At the GGA-PBEsol level, the PdNiGe (001) surface [No. 129] (18.6 Å thick film) shows a vacuum work function of 4.45 eV.

In experiments on Cs2SnI6 (Fm-3m), a = 11.67 Å. At the GGA-PBEsol level, cesium tin(IV) iodide [No. 225] shows a lattice parameter along the a axis of 11.55 Å, a density of 4.941 g/cm3, a nearest-neighbor distance averaged over all atoms of 3.141 Å and a separation of the closest pair of atoms of 2.871 Å.

At the MACE-MPA-0 (machine-learned potential) level, Bi substituting for Ti in Zn2TiO4 [P4322] (1 in 4) shows a substitution energy of 6.63 eV.

At the MACE-MPA-0 (machine-learned potential) level, Sr4Pt3AuAs4 [No. 194] shows a volume of 24.3 Å^3/atom.

When CdTe (F-43m) is measured, the electron affinity is 4.28 eV (p-type). According to LAK, the zinc-blende cadmium telluride (110) surface (7.0 Å thick film) has an E_vac − E_CBM of 3.66 eV.

According to LDA, the CoNi3B2 (110) surface [No. 42] (7.3 Å thick film) has a net spin moment of 0.14 μB/atom.

Experimentally, PbS (Fm-3m) has a formation enthalpy of -100.4 kJ/mol (298 K). At the GGA-PBE level, galena (lead sulfide) shows a ΔHf of -0.56 eV per atom.

At the optB88-vdW level, O1-CoO2 [P-3m1] (remark: doubtful: the pseudopotential, basis or grid may have caused an error) shows a net spin moment of 0.26 μB/atom.